Within hybrid DFT (HSE06), GaInSc2O6 in P-3m1 is found to have a calculated Eg (direct) of 3.560 eV.

Hf2ZrTiO8 in Cmm2 (-3% uniaxial strain along [100], other dimensions held) was studied in DFT (PBE) (remark: doubtful), where its electron effective mass m* equals 1.52 m₀.

BiSbO4 in Cmmm (+1.6% uniaxial strain along [001]) was studied in DFT (PBE), where its lowest ω_opt(Γ) (< 0 if imaginary) equals 76.22 cm^-1 and its average high-frequency dielectric constant equals 6.544.

In3BP4 in P-43m was studied in PET-OMat-S (machine-learned potential) (remark: without LO-TO splitting), where its highest Γ-point phonon frequency equals 535 cm^-1.

Within HSE06@PBE, NbTaLu2O8 in C2 is found to have a calculated Eg of 5.7 eV.

Within LDA (VWN), MnFe in P4/mmm (remark: doubtful) is found to have a calculated Eg of 0.0 eV.

Experiment gives unstrained Co (P63/mmc) a saturation moment per atom of 1.72 μB (extrapolated to 0 K). hcp Co in P63/mmc (-1.5% biaxial strain in the (0001) plane) was studied in DFT (r2SCAN), where its net spin moment equals 1.8 μB/atom.

ordered W0.5Mo0.5 in R-3m (on the lattice of NbMo) was studied in TPSS, where its average DOS within approximately ±0.2 eV of the Fermi level equals 0.752 states/eV per atom.

Within PBE+SOC, δ-TaN in Fm-3m is found to have an average DOS within approximately ±0.2 eV of the Fermi level of 0.368 states/eV per atom and an average Fermi velocity of 10.01 10⁵ m/s.

W2CuCdO8 in P2 was studied in DFT (PBEsol) (remark: doubtful), where its average DOS within approximately ±0.4 eV of the Fermi level equals 0.325 states/eV per atom.

Within DFT (PBEsol), MoTi3N2 in Imm2 (+3% uniaxial strain along [001], other dimensions held) is found to have a calculated Eg of 0.0 eV.

YInO3 in P3m1 was studied in DFT (PBEsol), where its formation energy per atom equals -2.6 eV per atom.

VScCa2O6 in I4/m (+1% biaxial strain in the (001) plane) was studied in DFT (PBE), where its lattice strain perpendicular to the (001) planes equals -0.638 %.

MoNbS2Se2 in P-6m2 was studied in PBE+D3(BJ), where its formation energy per atom equals -0.9 eV per atom.

In experiments on BP (F-43m), the volume is 11.68 Å³/atom (diffraction). zinc-blende BP was studied in GFN1-xTB (tight binding), where its volume per atom equals 12 Å³/atom.

Mn2LaCaO6 in Fm-3m was studied in DFT (PBEsol), where its volume per atom equals 11 Å³/atom.

In experiments on SiO2 (P42/mnm), the optical gap is 8.75 eV (single crystal, 290 K, optical absorption threshold). Within r2SCANh, alpha-cristobalite SiO2 in P4_12_12 is found to have a calculated Eg (direct) of 7.149 eV.

Within DFT (PBE), Ca3AsSb in Pmm2 is found to have a Hill-averaged shear modulus GH of 10.22 GPa, a polycrystalline Young's modulus (Hill) of 27.36 GPa, a Poisson's ratio (Voigt–Reuss–Hill average) of 0.338, a vL (polycrystal) of 3.816 km s⁻¹ and a vt (polycrystal) of 1.888 km s⁻¹.

Sn2Cs2Cl3Br3 in P4mm (+0.8% uniaxial strain along [100]) was studied in DFT (PBE), where its volume per atom equals 39 Å³/atom.

Within DFT-LDA, hcp Sn in P6_3/mmc (at 4.5 GPa) (remark: doubtful) is found to have an average Fermi velocity of 12.91 10⁵ m/s.

Within MACE-MPA-0 (machine-learned potential), Al2PtIr in P4/mmm is found to have a lowest ω_opt(Γ) (< 0 if imaginary) of 45.84 cm^-1.

YAl3N4 in P-43m was studied in DFT (PBEsol), where its volume per atom equals 12 Å³/atom.

RuCoNiGe6 in C2 was studied in DFT (PBEsol), where its volume per atom equals 15 Å³/atom.

Within DFT (r2SCAN), AlGa2NAs2 in P3m1 is found to have a volume per atom of 18 Å³/atom.

Ag3Cu2NiSn2 in Pm (-2.25% biaxial strain in the (001) plane, other dimensions held) was studied in PET-OMat-S (machine-learned potential), where its strain energy equals 11.45 meV per atom and its average in-plane normal stress (+ tensile, − compressive) equals -5.224 GPa.

Within DFT (PBEsol), InBSb2 in P-4m2 is found to have a lowest ω_opt(Γ) (< 0 if imaginary) of 33.42 cm^-1.

Sn2PbMg2S5 in I4/mmm was studied in DFT (PBE), where its length of lattice vector a equals 4.055 Å, its c lattice constant equals 28.02 Å, its mass per unit volume equals 4.709 g cm⁻³ and its mean nearest-neighbour (NN) spacing equals 2.639 Å.

Measurements on SnO2 (P42/mnm) find a = 4.74 Å and a density of 6.9 g/cm³ (cassiterite, specific gravity). cassiterite (SnO2) was studied in DFT (PBEsol), where its length of lattice vector a equals 4.773 Å, its c lattice constant equals 3.217 Å, its mass per unit volume equals 6.830 g cm⁻³, its mean nearest-neighbour (NN) spacing equals 2.067 Å, its shortest Sn nearest-neighbour distance equals 2.067 Å and its maximum first-shell bond length around tin equals 2.073 Å.

Within DFT (PBE), MoTiLi2O6 in R3 (on the lattice of Li2HfMoO6) (remark: without LO-TO splitting) is found to have a highest Γ-point phonon frequency of 850 cm^-1.

SnHfSr2O6 in C2/m was studied in HSE06@PBE, where its calculated Eg (direct) equals 5.689 eV.

Within rev-vdW-DF2, a free-standing 2D crystal of BiSbTe3 is found to have an EA of 4.4 eV.

B2 AlCo was studied in DFT (PBE), where its average DOS within approximately ±0.2 eV of the Fermi level equals 0.434 states/eV per atom and its average Fermi velocity equals 3.111 10⁵ m/s.